Simulation summary

YGeO (P2₁/m); r²SCAN; E_f -2.3 eV atom⁻¹
Pd₁₅SnB₈ (Cm), single tin impurity atom; r²SCAN (remark: with the Sn on B); enthalpy of solution of the dopant 1.61 eV; dopant relaxation volume 16.3 Å^3; E_b (solute–vacancy) 0.52 eV
Ag₂CuSbSe₄ (I-4); r2SCAN+rVV10; mean atomic volume 25 Å3/atom
VSe₂ (P6₃/mmc); r2SCAN+rVV10; exfoliation energy normalised by in-plane area 21.65 meV Å⁻²
Mg₄NiPb (001) surface (P4/nbm); the study of adsorption in HSE06+D4 (starting from r2SCAN's structures); Cl adsorption energy (HSE06+D4) -1.89 eV; E_ads of OH (HSE06+D4) -1.56 eV; E_ads(Cl) − E_ads(OH) (HSE06+D4) -0.326 eV
Er₂(SeO₃)₃ (P-1); r²SCAN; shear elastic modulus 28 GPa; Young's modulus (Y) 69 GPa
Y₄GaTe₃ (Cmmm); r²SCAN; E_f -1.4 eV atom⁻¹
perovskite BaZrS3 (Pnma), neutral S vacancy, S-rich; r²SCAN; defect formation energy 3.1 eV
Eu11Zn6Sb12 (C2/m); r2SCAN+rVV10; shear elastic modulus 31 GPa; Young's modulus (Y) 74 GPa
Cu₂ScTe₃ (C2/m); r2SCAN+rVV10; mass density 6.24 g/cm3; E_compound − E_competing phases 9 meV per atom; cohesive energy 3.97 eV atom⁻¹; electronic density of states at the Fermi level N(E_F) 0.38 per eV per atom
L12 TiAl₃, pH: 7; a Pourbaix diagram (r2SCAN, with tabulated energies of ions and oxides); energy above the Pourbaix hull at pH = 7 and E = 1.23 V 8.07 eV atom⁻¹; dissolved plus gaseous atom fraction on an O- and H-free basis (pH = 7, E = 1.23 V) 0.00 %; volume ratio of oxygen-containing solid products to the parent phase at pH 7 and 1.23 V 2.8
ThNi4B (P6/mmm); r²SCAN; bulk modulus K 180 GPa